First-principles data

* gamma-silicon nitride in Fd-3m, no. 227, +1.5% biaxial strain in the (111) plane: TM theoretical band gap Eg 3.09 eV; vs measured: unstrained Si3N4 (Fd-3m): band gap 5.05 eV
* K2SrCd2Te4 in C2/m: DFT-r2SCAN (remark: doubtful) harmonic mean of the directional hole effective masses 0.690 m_0
* CsCl3 in R-3m, no. 166: DFT-PBEsol E_f -1.12 eV/atom
* In3Pd4Co in P2/m, no. 10, +1.6% biaxial strain in the (001) plane, other dimensions held: DFT-PBEsol magnetization M 0.00 μB per atom
* FeCoB2 in Amm2: DFT-PBEsol V/N 7.7 Å3/atom
* C6NH6Br3 in P21/m, no. 11, -3% biaxial strain in the (001) plane, other dimensions held: HSE06@PBE theoretical band gap Eg 4.41 eV
* C12H14Cl4N4O2Pt in P-1, no. 2, at 4.5 GPa: r2SCAN+D3(BJ) a 6.632 Å, b-axis lattice constant 6.865 Å, c lattice constant 7.854 Å, density 2.825 g/cc, average nearest-neighbour interatomic distance 1.256 Å, minimum first-shell coordination distance d_min of N 1.010 Å; vs measured: C12H14Cl4N4O2Pt (P-1): a = 6.889, b = 7.707, c = 8.203 Å (single crystal, 173 K, single-crystal X-ray diffraction, on the paper's own axes)
* GeBiTe3 in P21/m, no. 11: DFT-HSE06 (remark: doubtful: it includes the strain energy of another functional's geometry) E_f -0.09 eV/atom